Compound, Space group, System, Functional, Remark, Result, experimental value
rock-salt HfN, -, -, PET-OMAD-S (machine-learned potential), -, incompressibility 264 GPa, bulk modulus 260 GPa
alpha-AlLiO2, -, uniaxial strain ∥ [0001]: -1.5%, GGA-PBEsol, -, calculated Eg (direct) 6.512 eV, -
rhombohedral ZrSiC2, "R3m, #160", -, GGA-PBEsol, -, frequency of the lowest Γ-point optical mode (negative values denote imaginary frequencies) 128.7 cm^-1, -
B2 AuMg, -, uniaxial strain ∥ [001]: -1.6%, PET-OMat-S (machine-learned potential), without LO-TO splitting, ω_max(Γ) 191 cm^-1, -